Formula	Space group	Case	Method	Remark	Result	measured
MgZnO₂	P4/mmm	uniaxial [110] strain of +1%, laterally clamped	PET-OMAD-S (machine-learned potential)	-	ΔE vs. the undeformed cell 0.775 meV per atom; uniaxial tensile stress (negative in compression) 2.522 GPa	-
MnGa₄	Im3̄m	-	r2SCAN+SOC	-	density of states within about 0.4 eV of the Fermi energy 0.245 states/eV per atom; largest single-site spin moment (m_max) 1.989 Bohr magnetons; largest absolute orbital contribution to an atom's magnetic moment 0.002 Bohr magnetons	ordered moment 0.8 μB (for Mn, at 1.5 K, by neutron powder diffraction, on a polycrystal)
LiSrAs	P4/nmm	on the lattice of LiSrP	HSE	without LO-TO splitting	highest phonon wavenumber at q = 0 (without LO–TO splitting) 424 1/cm	-
Si₅C₃	R3m	[0001] axis strained uniaxially by -2%	rMS-RPBEl	-	density of states within about 0.2 eV of the Fermi energy 0.144 states/eV per atom	-